When CoHPO3·H2O (space group Pmn2_1, No. 31) is calculated with r2SCAN+U+rVV10, the calculated least direct gap is 3.57 eV.
We ran r2SCAN+U on Mg2MnGeO6 (space group R3) and found that its calculated least direct gap is 2.25 eV.
We ran DFT-HSE06 on Li20Al4H7F25 (space group R3, No. 146) and found that its calculated least direct gap is 6.96 eV.
When YSnI5 (space group C2/m, No. 12) is calculated with DFT-HSE06, the calculated least direct gap is 3.33 eV.
When Sr4Pb3Cu2S8 (space group C2/m) is calculated with DFT-HSE06, the calculated least direct gap is 1.85 eV.
We ran HSEsol on ThZrO4 (space group P2_1, No. 4) and found that its calculated least direct gap is 5.76 eV, its density is 8.36 g/cm³ and its energy above competing phases is 116 meV/atom.
When Nd3Si6N11 (space group P4bm, No. 100) is calculated with DFT-HSE06 (remark: 4f levels left out), the calculated least direct gap is 4.15 eV.
We ran DFT-HSE06 on BaSi2S5 (space group Fd-3m) and found that its calculated least direct gap is 3.77 eV and its calculated band gap with spin-orbit coupling is 3.71 eV.
We ran DFT-HSE06 on KLaTiO4 (space group P4/nmm) and found that its calculated least direct gap is 4.25 eV. In experiments on it, the band gap is 4.09 eV (powder).
We ran DFT-HSE06 on Li2SrBi3TcO13 (space group P-3, No. 147) and found that its calculated least direct gap is 3.00 eV and its calculated band gap with spin-orbit coupling is 2.90 eV.
We ran HSEsol on beryllium tungstate (BeWO4) (space group F-43m, No. 216) and found that its calculated least direct gap is 6.76 eV, its calculated band gap with spin-orbit coupling is 6.38 eV, its density is 3.65 g/cm³ and its energy above competing phases is 45 meV/atom.
When La2BiInN2 (space group P6_3mc, No. 186) is calculated with DFT-HSE06, the calculated least direct gap is 0.15 eV and the density is 7.06 g/cm³.